Computed values

According to MACE-MPA-0 (machine-learned potential), Cu4ZnCdSi2S4Se4 (P1) (+0.5% uniaxial strain along [010]) has a V/N of 20.8 Å³ per atom. According to PET-OMat-S (machine-learned potential), AuIn2Ni3 (P6/mmm, No. 191) has a V/N of 17.2 Å³ per atom. As measured, BiTe (P-3m1) has a volume of 33.89 Å³/atom (diffraction). At the PET-OMAD-S (machine-learned potential) level, BiTe (P63/mmc) shows a V/N of 31.4 Å³ per atom. At the PET-OMat-S (machine-learned potential) level, LiRhSe2 (P-3m1, No. 164) (pressure: 4 GPa) shows a V/N of 17.1 Å³ per atom. At the PET-MAD-S 1.6 (machine-learned potential) level, GeTiZr (P-62m, No. 189) (pressure: 10 GPa) shows a V/N of 17.4 Å³ per atom. At the r²SCAN level, LiLa2TaO6 (P21/c) shows a V/N of 12.9 Å³ per atom. According to PBEsol, Sc3Y4 (I4/mmm, No. 139) has a V/N of 27.6 Å³ per atom. According to PET-OMat-S+D3(BJ) (machine-learned potential), antimonous chloride (Ama2, No. 40) has a V/N of 32.8 Å³ per atom. At the PBEsol level, Ca2LuO6Ru (C2/m, No. 12) shows a V/N of 12.5 Å³ per atom. According to SevenNet-l3i5 (machine-learned potential), Hg8S3O2SeTe2 (Pmm2) has a V/N of 27.0 Å³ per atom. According to PET-OMat-S (machine-learned potential), As4BIn4N (R3m, No. 160) has a V/N of 23.5 Å³ per atom. At the LDA level, GaZr3 (Pm-3m, No. 221) shows a V/N of 19.2 Å³ per atom. At the PBEsol level, Cl6LiNaPb2 (R3, No. 146) (R3 site ordering, fraction of unlike pairs = 12%) shows a V/N of 27.0 Å³ per atom. At the r²SCAN level, Cu2Ni (P-3m1, No. 164) shows a V/N of 11.1 Å³ per atom. Measurements on unstrained C14H8Se2 (P21/c) find a volume of 12.07 Å³/atom (298 K, diffraction). At the HSE06+D3(BJ) level, C14H8Se2 (P21/c, No. 14) (biaxial ε_∥ = +1%, (100) plane) shows a V/N of 11.6 Å³ per atom. According to SCAN, Heusler Fe2SiTi has a V/N of 11.3 Å³ per atom. Experimentally, NiTi (P21/m) at ambient pressure has a volume of 13.73 Å³/atom (diffraction). According to PET-MAD-S 1.6 (machine-learned potential), CsCl-type NiTi (pressure: 8 GPa) has a V/N of 12.7 Å³ per atom. In the lab, Ba2MnS3 (Pnma) shows a volume of 26.93 Å³/atom (diffraction). According to PET-OMat-S (machine-learned potential), Ba2MnS3 (Pnma, No. 62) (remark: not the ground state) has a V/N of 27.9 Å³ per atom. According to PET-OMat-S (machine-learned potential), La2Ru2PbSi (P4mm) has a V/N of 24.2 Å³ per atom. According to r²SCAN, Ag5Pd4 (C2/m, No. 12) (biaxial ε_∥ = +0.75%, (001) plane) has a V/N of 16.3 Å³ per atom. According to SevenNet-l3i5 (machine-learned potential), WCo2Zn (P4/mmm) (-2.4% biaxial strain in the (001) plane) (remark: doubtful: it relaxed to a cell whose proportions differ from the given one's by over 8%) has a V/N of 12.4 Å³ per atom. According to rVV10, AtCd4I7 (Cm, No. 8) has a V/N of 36.9 Å³ per atom. According to EAM (force field), Co5Fe7NiPd (P4mm, No. 99) (remark: doubtful: it relaxed to a cell whose proportions differ from the given one's by over 8%) has a V/N of 11.6 Å³ per atom. At the SevenNet-l3i5 (machine-learned potential) level, Al4Co2RhRu (I4/mmm, No. 139) (biaxial ε_∥ = +1.5%, (001) plane) shows a V/N of 12.8 Å³ per atom. At the PBEsol level, CdN3TaZn (Cm, No. 8) shows a V/N of 13.8 Å³ per atom. At the r2SCAN+D3(BJ) level, iodotrifluoromethane (Cmc21, No. 36) shows a V/N of 19.4 Å³ per atom. At the PBEsol level, Li2ZnSiTe4 (I-4) shows a V/N of 28.6 Å³ per atom. At the PET-MAD-S 1.6 (machine-learned potential) level, In3GaP4 (R-3m) shows a V/N of 19.7 Å³ per atom. At the HSE06+D3 level, C7H6Bi2 (P21, No. 4) shows a V/N of 14.7 Å³ per atom. At the PBEsol level, Cu2NiAl3 (P4/mmm) shows a V/N of 12.5 Å³ per atom. At the SG4 level, Ag2LaO4 (I41/a, No. 88) (biaxial ε_∥ = -0.75%, (001) plane) shows a V/N of 13.3 Å³ per atom. At the PET-OMat-S (machine-learned potential) level, Ga5InP4Sb2 (Pmm2) shows a V/N of 24.6 Å³ per atom.